DFT results

We ran DFT (r2SCAN) on Hg₃O₂F₂ (P2₁/c, No. 14) and found that its calculated direct band gap is 0.74 eV and its calculated E_g (with SOC) is 0.57 eV. We ran r²SCAN+rVV10 on CsK₂LiI₄ (cesium potassium lithium iodide) (Cmcm, No. 63) and found that its calculated direct band gap is 4.49 eV and its calculated E_g (with SOC) is 4.20 eV. We ran hybrid DFT (HSE06) on La₂BiInO₇ (lanthanum bismuth indium oxide) (Imma, No. 74) and found that its calculated direct band gap is 2.16 eV, its calculated E_g (with SOC) is 2.19 eV and its calculated smallest same-k valence-to-conduction gap with SOC is 2.19 eV. When Mg₂ZnSeS₂ (Cmc2₁, No. 36) is calculated with hybrid DFT (HSE06), the calculated direct band gap is 3.81 eV and the calculated E_g (with SOC) is 3.75 eV. When Ti₂Sn(PO₄)₃ (R3̄c, No. 167) is calculated with hybrid DFT (HSE06), the calculated direct band gap is 0.41 eV and the calculated E_g (with SOC) is 0.35 eV. When MgCdO₂ (magnesium cadmium oxide) (Pmmn, No. 59) is calculated with hybrid DFT (HSE06), the calculated direct band gap is 3.17 eV and the calculated E_g (with SOC) is 2.55 eV. We ran hybrid DFT (HSE06) on UP₂S₇ (Fddd, No. 70) and found that its calculated direct band gap is 2.51 eV. When CsHgAlF₆ (cesium mercury aluminum fluoride) (Imma, No. 74) is calculated with DFT (r2SCAN), the calculated direct band gap is 3.24 eV and the calculated E_g (with SOC) is 3.11 eV. When Mg₂CrI₆ (magnesium chromium iodide) (C2/m, No. 12) is calculated with r²SCAN+U+rVV10, the calculated direct band gap is 1.16 eV and the calculated E_g (with SOC) is 1.05 eV. We ran hybrid DFT (HSE06) on C₁₂H₆O₄S₄ (P2₁/c, No. 14) and found that its calculated direct band gap is 1.95 eV and its calculated E_g (with SOC) is 1.73 eV. When Rb₄Hf₃S₁₄ (rubidium hafnium sulfide) (C2/c, No. 15) is calculated with hybrid DFT (HSE06), the calculated direct band gap is 2.87 eV, the calculated E_g (with SOC) is 2.85 eV and the calculated smallest same-k valence-to-conduction gap with SOC is 2.87 eV. We ran hybrid DFT (HSE06) on AgInTeSe (Cc, No. 9) and found that its calculated direct band gap is 0.92 eV, its calculated E_g (with SOC) is 0.78 eV and its calculated smallest same-k valence-to-conduction gap with SOC is 0.78 eV. When C₅H₃AgN₆ (P2₁/c, No. 14) is calculated with hybrid DFT (HSE06), the calculated direct band gap is 3.03 eV and the calculated E_g (with SOC) is 2.55 eV. When CaAg2MgCl6 (R3) is calculated with hybrid DFT (HSE06), the calculated direct band gap is 4.44 eV and the calculated E_g (with SOC) is 4.37 eV. We ran hybrid DFT (HSE06) on strontium iron niobate (Sr₂FeNbO₆) (P4/mmm, No. 123) and found that its calculated direct band gap is 3.21 eV. We ran hybrid DFT (HSE06) on C₁₁H₁₃N₅O₆ (P1̄, No. 2) and found that its calculated direct band gap is 3.16 eV and its calculated E_g (with SOC) is 3.16 eV. When Tl₂HgI₂F₂ (C2/m, No. 12) is calculated with hybrid DFT (HSE06), the calculated direct band gap is 2.91 eV, the calculated E_g (with SOC) is 2.27 eV and the calculated smallest same-k valence-to-conduction gap with SOC is 2.79 eV. We ran hybrid DFT (HSE06) on LiZnFeF₆ (lithium zinc iron fluoride) (P321, No. 150) and found that its calculated direct band gap is 5.13 eV. When NaTbSnCl6 (P-31c) is calculated with hybrid DFT (HSE06) (remark: 4f levels left out), the calculated direct band gap is 4.38 eV, the calculated E_g (with SOC) is 4.04 eV and the calculated smallest same-k valence-to-conduction gap with SOC is 4.16 eV. We ran hybrid DFT (HSE06) on BaCu₂GeS₄ (I222, No. 23) and found that its calculated direct band gap is 1.73 eV and its calculated E_g (with SOC) is 1.73 eV. Experiment gives BaCu2GeS4 (P3121) a band gap of 2.49 eV (UV-vis diffuse reflectance). When BSF (P21/m) is calculated with hybrid DFT (HSE06), the calculated direct band gap is 4.18 eV and the calculated E_g (with SOC) is 4.08 eV. We ran hybrid DFT (HSE06) on NaPbB₅O₉ (P2₁/c, No. 14) and found that its calculated direct band gap is 5.95 eV, its calculated E_g (with SOC) is 5.52 eV and its calculated smallest same-k valence-to-conduction gap with SOC is 5.55 eV. We ran hybrid DFT (HSE06) on wurtz-stannite Ag₂CdSnS₄ and found that its calculated direct band gap is 1.41 eV, its calculated E_g (with SOC) is 1.41 eV and its calculated smallest same-k valence-to-conduction gap with SOC is 1.41 eV. When ThOsH6 (R-3m) is calculated with DFT (r2SCAN), the calculated direct band gap is 2.89 eV and the calculated E_g (with SOC) is 2.37 eV. When MnVF6 (P-1) is calculated with hybrid DFT (HSE06), the calculated direct band gap is 2.45 eV. When HgCdTe₂ (mercury cadmium telluride) (Cm, No. 8) is calculated with hybrid DFT (HSE06), the calculated direct band gap is 0.73 eV, the calculated E_g (with SOC) is 0.43 eV and the calculated smallest same-k valence-to-conduction gap with SOC is 0.43 eV. When TlVO₂(SO₄)·3H₂O (P2₁, No. 4) is calculated with hybrid DFT (HSE06), the calculated direct band gap is 4.10 eV, the calculated E_g (with SOC) is 4.07 eV and the calculated smallest same-k valence-to-conduction gap with SOC is 4.10 eV. When IrBrCl₃ (Cc, No. 9) is calculated with hybrid DFT (HSE06), the calculated direct band gap is 0.75 eV. We ran DFT (r2SCAN) on distorted inverse spinel lithium copper vanadate and found that its calculated direct band gap is 1.08 eV. In the lab, LiCuVO4 (Imma) shows an optical gap of 2.15 eV (single crystal, along b, ellipsometry on cooling). When AlNpO3 (R-3c) is calculated with hybrid DFT (HSE06), the calculated direct band gap is 2.87 eV. When Ac3Al2CrO9 (P-3m1) is calculated with hybrid DFT (HSE06), the calculated direct band gap is 5.05 eV and the calculated E_g (with SOC) is 4.83 eV. When C3H10Cl2N2 (P21/c) is calculated with hybrid DFT (HSE06), the calculated direct band gap is 6.46 eV and the calculated E_g (with SOC) is 6.43 eV.